Calculated properties

rSCAN predicts that NbSi in Amm2 has a calculated bandgap energy of 0.00 eV.

revTPSS predicts that ordered Ta0.75Nb0.25Ru in I4/mmm (uniaxial [110] strain of +0.8%) has a density of electronic states g(E) within roughly 0.2 eV on either side of the Fermi level of 0.833 states/eV per atom.

PBEsol predicts that YRh2B2C in I4/mmm has a lowest q = 0 optical phonon frequency ν_opt (minus sign if imaginary) of 107.1 cm-1.

vdW-DF3-opt2 predicts that Ba2ZnSeO6 in Fm-3m has a lowest q = 0 optical phonon frequency ν_opt (minus sign if imaginary) of 131.5 cm-1.

LDA gives FePt3 in I4/mmm ((001) plane strained biaxially by -1.5%) a magnetic moment of 0.88 μB per atom. Experiment gives unstrained Fe0.25Pt0.75 (alloy, Fm-3m) a saturation moment per atom of 0.94 μB (4.2 K, magnetization).

r2SCAN gives MnCoGe in P63/mmc a density of electronic states g(E) within roughly 0.2 eV on either side of the Fermi level of 0.399 states/eV per atom, a spin polarisation of the electronic states near the Fermi level of -2.01 % and a largest local spin magnetic moment μ_spin of 3.607 Bohr magnetons. When it is measured, the ordered moment is 2.4 μB (hexagonal Ni2In-type, for Mn, NMR).

PBEsol gives KZn2F5 in Immm a CBM effective mass of 0.46 m0.

SevenNet-0 (machine-learned potential) gives Hf2CoSi2 in C2/m (remark: without LO-TO splitting) a highest phonon wavenumber at q = 0 (without LO–TO splitting) of 399 cm-1.

rVV10 predicts that Hf2WS5Te in P3m1 (remark: without LO-TO splitting) has a highest phonon wavenumber at q = 0 (without LO–TO splitting) of 330 cm-1.

MACE-MPA-0 (machine-learned potential) predicts that BaPbTa2O6 in P4/mmm has a bulk modulus K of 171 GPa.

EAM (force field) predicts that Mo2CoAg in Pmm2 has a lowest q = 0 optical phonon frequency ν_opt (minus sign if imaginary) of 40.80 cm-1.

LDA predicts that RuSb4 in C2221 has a modulus of rigidity (Hill average) of 52.18 GPa, a Hill Young's modulus E_H of 132.5 GPa, a Voigt-Reuss-Hill Poisson ratio ν_VRH of 0.269, a longitudinal sound velocity v_l (polycrystalline) of 4.551 km s⁻¹ and an isotropic aggregate V_S of 2.557 km s⁻¹.

r2SCAN predicts that Ru5Ni2Ge4 in P3m1 (on the lattice of Co5Ni2Ge4) has a density of electronic states g(E) within roughly 0.4 eV on either side of the Fermi level of 0.606 states/eV per atom.

r²SCAN+D4 predicts that C8H8N2O2 in C2/c (at 3 GPa) has a calculated minimum direct energy gap of 2.718 eV.

HSE06 gives fluorite calcium fluoride ((110) plane strained biaxially by -3%) an average volume per atom of 13.2 Å3/atom. Experimentally, unstrained CaF2 (Fm-3m) has a volume of 13.59 Å³/atom (298 K, diffraction).

SOGGA predicts that MgSnS2 in P4/nmm has an average volume per atom of 20.8 Å3/atom.